When RuCu8 [I4/mmm, #139] (9 GPa) is calculated with DFT-r2SCAN, the mean atomic volume is 11.2 Å^3/atom.
When hexagonal beta-CuCNS ((10-10) biaxial strain, ε = -0.5%) is calculated with DFT-r2SCAN, the mean atomic volume is 16.9 Å^3/atom. When unstrained CuCNS (Pbca) is measured, the volume is 16.53 Å³/atom (diffraction).
When YRu2P2 [I4/mmm] is calculated with HSEsol (remark: without LO-TO splitting), the highest phonon wavenumber at q = 0 (without LO–TO splitting) is 448 cm^-1.
When Ca3GaN3 [P4/mmm, #123] is calculated with PET-MAD-S 1.6 (machine-learned potential), the ΔE_f is -0.90 eV per atom.
When Hg2SeTe [R3m, #160] ((11-20) biaxial strain, ε = +3%) is calculated with DFT-PBEsol, the mean atomic volume is 32.6 Å^3/atom.
We ran DFT-r2SCAN on Ba2Cu2CoO2Se2 [I4/mmm] (remark: doubtful: the run may have ended in a false, metastable or unconverged electronic or spin state; without LO-TO splitting) and found that its highest phonon wavenumber at q = 0 (without LO–TO splitting) is 430 cm^-1.
When VH4O2Cl2 [C2/m, #12] is calculated with DFT-HSE06 (remark: not the ground state), the largest single-site spin moment (m_max) is 2.431 μB.
We ran DFT-r2SCAN on MgZnSi [P-62m] and found that its density is 3.933 g/cc, its average nearest-neighbor distance ⟨d_NN⟩ is 2.562 Å, its unit-cell parameter a is 6.719 Å, its c lattice constant is 3.815 Å and its mean distance d_avg of the 12 nearest atoms from the Si site is 2.878 Å.
When InFeF6 [P-1, #2] (ε_[11-20] = -1%, uniaxial) is calculated with PBEsol0, the largest single-site spin moment (m_max) is 4.267 μB.
We ran M08-SO on 1T-hafnium(IV) selenide [P-3m1, #164] ((0001) biaxial strain, ε = +1.5%) and found that its calculated minimum direct band gap is 4.421 eV. Experimentally, unstrained HfSe2 (1T, P-3m1) has a smallest direct gap of 2.02 eV (reflectivity).
When Ga3NAs2 [I-4m2, #119] is calculated with DFT-r2SCAN (remark: without LO-TO splitting), the highest phonon wavenumber at q = 0 (without LO–TO splitting) is 452 cm^-1.
When MgCu2SiSeTe3 [Cm] (+1.5% biaxial strain in the (001) plane) is calculated with PET-MAD-S 1.6 (machine-learned potential), the frequency of the lowest Γ-point optical mode (negative values denote imaginary frequencies) is 55.22 cm^-1.